rVV10 gives monoclinic HgSb4S8 (space group C2/c) a mean atomic volume of 25.0 Å3/atom. As measured, it has a volume of 24.06 Å³/atom (diffraction). HSE06 gives orthorhombic titanium monoboride (space group Pnma) a mean atomic volume of 10.4 Å3/atom. Measurements on it find a volume of 10.67 Å³/atom (diffraction). LAK predicts that dimorphite (tetraarsenic trisulfide) (space group Pnma) has a mean atomic volume of 29.6 Å3/atom. When it is measured, the volume is 26.08 Å³/atom (diffraction). SCAN gives orthorhombic cesium tetrachlorocuprate (space group Pnma) a mean atomic volume of 32.6 Å3/atom. Experiment gives it a volume of 32.86 Å³/atom (diffraction). r²SCAN predicts that tetragonal Re2Al (space group I4/mmm) has a mean atomic volume of 14.2 Å3/atom. revPBE+D3 predicts that cubic CeRh3 (space group Pm-3m) has a mean atomic volume of 15.9 Å3/atom. When CeRh3 (Pm-3m) is measured, the volume is 16.28 Å³/atom (diffraction). LAK predicts that spinel cobalt chromite (space group Fd-3m) has a mean atomic volume of 10.6 Å3/atom. As measured, it has a volume of 10.34 Å³/atom (diffraction). HSEsol predicts that hexagonal Ba4Ge3S9Cl2 (space group P6_3) has a mean atomic volume of 27.5 Å3/atom. Measurements on Ba4Ge3S9Cl2 (P63) find a volume of 27.96 Å³/atom (293 K, diffraction). PBEsol, at 300 K with vibrations, on the crystal relaxed again in that predicts that bcc Fe (space group Im-3m) has a mean atomic volume of 10.9 Å3/atom. In experiments on it, the volume is 11.73 Å³/atom (diffraction). PET-OMat (a learned potential that was trained on PBE), at its own relaxed structure and not DFT's predicts that B11 TiAg (space group P4/nmm) has a mean atomic volume of 17.5 Å3/atom. In the lab, TiAg (P4/mmm) shows a volume of 17.17 Å³/atom (diffraction). revTPSS predicts that trigonal dichromium nitride (space group P-31m) has a mean atomic volume of 9.7 Å3/atom. Measurements on Cr2N (P-31m) find a volume of 9.97 Å³/atom (diffraction). MACE-MPA-0 (a learned potential that was trained on PBE), at its own relaxed structure and not DFT's gives rock-salt silver chloride (space group Fm-3m) a mean atomic volume of 22.3 Å3/atom. In the lab, it shows a volume of 21.33 Å³/atom (diffraction). RPBE gives orthorhombic CsGdCdSe3 (space group Cmcm) a mean atomic volume of 35.8 Å3/atom. Experiment gives CsGdCdSe3 (Cmcm) a volume of 31.48 Å³/atom (153 K, diffraction). BEEF-vdW predicts that LaNi12B6 (space group Cmc21) has a mean atomic volume of 10.6 Å3/atom. As measured, LaNi12B6 (Cmc21) has a volume of 10.37 Å³/atom (diffraction). RPBE gives defect chalcopyrite HgIn2Te4 a mean atomic volume of 39.9 Å3/atom. As measured, it has a volume of 33.81 Å³/atom (diffraction). MS2 gives alpha-bismuth(III) oxide a mean atomic volume of 16.3 Å3/atom. In experiments on Bi2O3 (P21/c), the volume is 16.51 Å³/atom (diffraction).